DFT results

crystal  space group  system  measured  method  remark  result
Ni-Au-In compound NiAuIn  No. 156  -  -  SevenNet-0 (machine-learned potential)  without LO-TO splitting  highest optical phonon frequency at Γ 150 1/cm
lanthanum ruthenium silicide LaRu3Si2  No. 191  -  LaRu3Si2 (P63/m): volume = 16.55 Å³/atom (diffraction)  MACE-MPA-0 (machine-learned potential)  -  cell volume per atom 17 Å^3/atom
AlBNP  P3m1  -  -  DFT-PBE  -  lowest zone-center optical phonon frequency (negative if imaginary) 184.1 1/cm
AsI4N2P  No. 8  -  -  DFT (r2SCAN)  -  conduction-band effective mass 1.31 m_0
iron cobalt nickel phosphide Fe3CoNi2P3  No. 38  -  -  PET-OMat-S (machine-learned potential)  -  modulus of rigidity (Hill average) 79.55 GPa; isotropic Young's modulus in the Voigt–Reuss–Hill (VRH) scheme 210.2 GPa
HfO8Si2Zr  No. 12  -  -  DFT-PBE  -  calculated smallest valence-to-conduction band gap at the same k-point 1.605 eV
tantalum ruthenium sulfide TaRuS4  No. 14  -  -  DFT-PBE  -  average distance from the S site to its 3 nearest neighbors 2.426 Å
HMnO2  No. 14  uniaxially strained by -1.5% along [100]  -  PET-OMat-S (machine-learned potential)  -  E(ε) − E(0) 1.083 meV/atom; σ (uniaxial, tension positive) -2.470 GPa
titanium niobium nitride Ti2NbN3  No. 164  -1% biaxial strain parallel to (0001)  -  DFT-PBE  -  mean density of states in a window of roughly ±0.2 eV centred on E_F 0.453 states/eV per atom; mean in-plane stress σ_∥ (positive = tensile) -4.803 GPa
O4SiSn  No. 7  -2% biaxial strain parallel to (001)  -  MACE-MPA-0 (machine-learned potential)  -  cell volume per atom 16 Å^3/atom
yttrium scandium nitride YScN2  No. 227  -  -  DFT (LDA)  doubtful: it includes the strain energy of another functional's geometry  energy difference ΔE with respect to the P4/mmm ordered configuration -37.78 meV/atom
AlGa2P3  I-4m2  -  -  GFN1-xTB (tight binding)  -  cell volume per atom 22 Å^3/atom